Calculated properties

Formula	Space group	System	Functional	Elastic Debye temperature [K]	observed
trigonal Cr4Zn2CP	P-3m1	-	GGA-PBEsol	561.8	-
trigonal ordered Cd0.75Mg0.25S0.25Se0.75	P3m1	-	r²SCAN	202.9	-
orthorhombic CaCo2O3	Cmmm	-	PET-OMat-S (machine-learned potential)	385.9	-
HfIrSi	Pnma	-	vdW-DF2	341.7	Debye temperature = 323 K (orthorhombic Co2Si-type, ceramic, calorimetric, low-temperature heat capacity)
trigonal ordered ZnS0.25Te0.75	P3m1	-	GAM	222.2	-
monoclinic ordered Ta0.5Nb0.5Ir5	C2/m	-	GGA-PBEsol	438.1	-
orthorhombic Ta5Mo3N8	Amm2	-	GGA-PBEsol	577.0	-
Li2Sc2SiS6	Cc	-	r²SCAN	304.0	-
orthorhombic ScHfAu4Si2	Amm2	on the lattice of ScHfPt4Si2	r²SCAN	292.5	-
Ba2InO3Br	P4/nmm	-	GGA-PBEsol	279.3	-
monoclinic Nb2MoAl7Co	Cm	-	r²SCAN	521.9	-
orthorhombic Nb2WTiO8	Cmmm	-	r²SCAN	603.9	-